crystal; space group; system; functional; remark; highest Γ-point phonon frequency [1/cm]; expt.
HfSiC2; R3m; +0.75% biaxial strain parallel to (0001); PBE; without LO-TO splitting; 760; -
HfSSe; -; sheet, -1% biaxial strain in its plane; PBEsol; without LO-TO splitting; 316; -
ordered In0.75Ga0.25Se; P3m1; -; PET-OMat-S+D3(BJ) (machine-learned potential); without LO-TO splitting; 253; -
Pt3Au; Pm-3m; with the lattice vectors of Ni3Au; MACE-MPA-0 (machine-learned potential); without LO-TO splitting; 294; -
calcite-type indium borate; -; under biaxial strain of -1.5% in the (0001) plane, other dimensions fixed; PBEsol; without LO-TO splitting; 1257; -
In2GaYTe6; P-6m2; -; MACE-MPA-0 (machine-learned potential); without LO-TO splitting; 241; -
ordered W0.5Mo0.5O3; P4cc; -1% biaxial strain parallel to (100); CHGNet 0.3.0 (machine-learned potential); without LO-TO splitting; 1046; -
InAlSe3; P63/mmc; -; SevenNet-0 (machine-learned potential); without LO-TO splitting; 324; -
ordered Sn0.25Ge0.5Si0.25O2; Cmm2; -; rigid-ion Morse (force field); without LO-TO splitting; 965; -
ZnS (zinc sulphide); P6222; -; PET-OMAD-S (machine-learned potential); without LO-TO splitting; 332; ZnS (F-43m): highest zone-centre phonon 278 cm⁻¹ (at 16 K, by Raman scattering)
ScVH2; Pmmm; -; PBEsol; without LO-TO splitting; 1481; -
ordered Hf0.25Zr0.25Ti0.5N; Pmmm; -0.8% biaxial strain parallel to (010); r²SCAN; without LO-TO splitting; 640; -
BiSb3SeTe5; Cm; -; SevenNet-0+D3(BJ) (machine-learned potential); without LO-TO splitting; 167; -
NaVO2S; P4/mmm; -; PBEsol; without LO-TO splitting; 461; -
In (indium); I41/amd; -; PBE; without LO-TO splitting; 109; -
AgCuHgI4; P222; -; PBE; without LO-TO splitting; 126; -
MgZnO2; R-3m; -1.5% biaxial strain in the (0001) plane; LDA; without LO-TO splitting; 568; -
ordered Sn0.5Ge0.5O2; -; 2D slab, uniaxially strained by +1.6% along a shortest lattice vector; PET-MAD-S 1.6 (machine-learned potential); without LO-TO splitting; 627; -
ScBi2FeO6; R3; -; PET-OMat-S (machine-learned potential); without LO-TO splitting; 633; -
ordered Cd0.5Zn0.5Se0.5Te0.5; R3m; +0.8% biaxial strain parallel to (0001); PBE; without LO-TO splitting; 194; -
InGa5SbAs5; P3m1; -; PET-OMAD-S (machine-learned potential); without LO-TO splitting; 259; -
double perovskite strontium gallium tantalate; Fm-3m; +1% biaxial strain parallel to (110); PBEsol; without LO-TO splitting; 844; -
α-germanium telluride; -; +1.6% biaxial strain parallel to (11-20); r²SCAN; without LO-TO splitting; 161; unstrained GeTe (rhombohedral ferroelectric, R3m): highest zone-centre phonon 127 cm⁻¹ (Raman scattering)
Ag2Nb8O21; C2/m; -; SevenNet-l3i5 (machine-learned potential); without LO-TO splitting; 880; -